1. CrTiNbN₃ [#156], -2% (0001) biaxial strain: DFT (PBE) (remark: doubtful) magnetization M 0.37 μB per atom
2. FeNi2 [I4/mmm]: DFT (PBE) (remark: without LO-TO splitting) highest-frequency Γ mode without LO–TO splitting 279 cm-1
3. LiSr₃IrO₆ [#167], +1% (0001) biaxial strain: DFT (PBEsol) atomic volume 13.6 Å³/atom
4. Zn₂SSe [#160]: PBE0@PBE computed energy gap 3.08 eV
5. Mg₄N [#221]: PET-OMat-S (machine-learned potential) bulk modulus B_0 59 GPa
6. VZr₂CN₂ [#71]: DFT (PBEsol) magnetization M 0.00 μB per atom
7. gamma-InSe [#160]: PBE+D3 bulk modulus B_0 27 GPa [experimental value: bulk modulus 35 GPa (3-layer polytype, ultrasonic measurement)]
8. spinel Sn3N4 [Fd-3m]: HSE06@PBE computed minimum vertical band gap 1.562 eV [experimental value: band gap 1.55 eV (γ, spinel)]
9. Ga₂PAs [#156]: DFT (PBEsol) lowest q = 0 optical phonon frequency ν_opt (minus sign if imaginary) 64.88 cm-1
10. GaAl₃AsSb₃ [#8]: PBE+D3(BJ) hole effective mass (harmonic mean over directions) 0.138 m₀
11. Ta3Nb2C5 [R-3m], +1% biaxial strain in the (0001) plane: DFT (PBEsol) lattice strain perpendicular to the (0001) planes -0.720 %
12. GeSi₁₅ [#38], +1.5% equibiaxial strain in (010), other strain components zero: GFN1-xTB (tight binding) hole effective mass (harmonic mean over directions) 0.302 m₀, strain energy per atom 5.791 meV per atom, mean in-plane stress (negative in compression) 2.676 GPa
13. ZrO₂ [#62]: DFT (PBEsol) computed minimum vertical band gap 4.260 eV [experimental value: ZrO2 (monoclinic, P21/c): smallest direct gap 5.3 eV (electron energy loss spectroscopy)]
14. AgSbBr₄, two-dimensional crystal: DFT (PBEsol) mean in-plane stiffness (2D Young's modulus) 11.36 N/m
15. PbCdF₄ [#123]: DFT (PBE) ΔH_f -2.26 eV per atom
16. SbTe₃ [#160]: DFT (PBEsol) cell parameter a 4.111 angstrom, unit cell dimension c 24.55 angstrom, mass density 6.993 g cm⁻³, avg. NN distance r_NN 3.086 angstrom, minimum first-shell coordination distance d_min of Sb 3.033 angstrom, maximum first-shell bond length around antimony 3.089 angstrom